Cs₃Ta₂NbO₉ (Cmmm) was studied in PBEsol, where its V/N equals 13.7 A^3/atom.
Zr₄Ag (I4/mmm) was studied in MACE-MPA-0 (machine-learned potential), where its V/N equals 22.1 A^3/atom.
Within PET-OMAD-S (machine-learned potential), delafossite ScCuO2 (R-3m) is found to have a V/N of 12.6 A^3/atom. In experiments on it, the volume is 12.75 Å³/atom (diffraction).
Within sX-LDA, stannite-type Cu₂CdSiTe₄ is found to have a V/N of 27.5 A^3/atom.
LiNbRhTl (F4̄3m) was studied in PET-MAD-S 1.6+D3(BJ) (machine-learned potential), where its V/N equals 15.9 A^3/atom.
Within HISS+SOC, Ti₃MoN₄ (P6̄m2) is found to have a V/N of 9.5 A^3/atom.
La₂Zr₃Zn₂ (R3m) was studied in r²SCAN, where its V/N equals 24.8 A^3/atom.
Zr₆PtSb₂ (P6̄2m) (biaxial ε∥ = +2.4%, (112̄0) plane) was studied in SevenNet-l3i5 (machine-learned potential), where its V/N equals 22.7 A^3/atom.
rock-salt zinc(II) oxide (Fm3̄m) was studied in rVV10, where its V/N equals 10.3 A^3/atom. Experiment gives ZnO (P63mc) a volume of 11.90 Å³/atom (293 K, diffraction).
Within PET-OMat-S (machine-learned potential), Ge₃S₂Se (C2/c) is found to have a V/N of 21.1 A^3/atom.
hexagonal lanthana was studied in HSE06, where its V/N equals 16.3 A^3/atom. Experiment gives La2O3 (Ia-3) a volume of 18.62 Å³/atom (diffraction).
Within vdW-DF-cx, ordered Sc₀.₅In₀.₅N (R3m) is found to have a V/N of 15.1 A^3/atom.
CuAl₃ (P2₁/m) was studied in PET-MAD-S 1.6 (machine-learned potential), where its V/N equals 14.6 A^3/atom.
YPd2Sn (Fm-3m) (at 10 GPa) was studied in r²SCAN, where its V/N equals 17.9 A^3/atom. In the lab, YPd2Sn (Fm-3m) at ambient pressure shows a volume of 18.81 Å³/atom (diffraction).
MgCuSi (P4/nmm) was studied in HSE06, where its V/N equals 15.8 A^3/atom.
Within BEEF-vdW, ScNb₂Al (P4/mmm) is found to have a V/N of 18.5 A^3/atom.
ScTaB₂ (Amm2) was studied in PBEsol, where its V/N equals 11.8 A^3/atom.
ordered In₂Si₀.₅Ge₁.₅O₇ (P1) was studied in PBEsol, where its V/N equals 12.6 A^3/atom.
Ba₃OS₂ (P3̄m1) (uniaxial [11̄00] strain of +1.6%) was studied in r²SCAN, where its V/N equals 28.8 A^3/atom.
Within PET-OMAD-S (machine-learned potential), SrBaNI (P6₃mc) is found to have a V/N of 28.3 A^3/atom.
BaCuYSe₃ (P2₁/m) was studied in PET-MAD-S 1.6 (machine-learned potential), where its V/N equals 27.2 A^3/atom.
Within SevenNet-0 (machine-learned potential), K₂LaYO₄ (P2/m) is found to have a V/N of 17.7 A^3/atom.
ordered In₀.₂Ga₀.₆Al₀.₂N (R3m) (biaxial ε∥ = -0.8%, (0001) plane) was studied in r²SCAN, where its V/N equals 11.8 A^3/atom.
Within r²SCAN, Nb₃Co₂Cu (P3̄m1) (uniaxial [112̄0] strain of +1%) is found to have a V/N of 14.3 A^3/atom.